First-principles data

crystal & symmetry & observed & functional & result \\
\hline
normal spinel MgAl$_2$O$_4$ & - & formation enthalpy = -2299.3 kJ/mol (spinel, 298 K) & SCAN & energy of formation -3.3 eV per atom \\
Ba(N$_3$)$_2$ & P2$_1$/m & static permittivity = 7.7 & r²SCAN+D3 & static permittivity 7 \\
FeB-type HfSi & Pnma & formation enthalpy = -142.26 kJ/mol & vdW-DF2 & energy of formation -0.5 eV per atom \\
C15 YIr2 & Fd-3m & volume = 17.58 Å³/atom (diffraction) & DFT (r2SCAN) & volume 18 Å³ per atom \\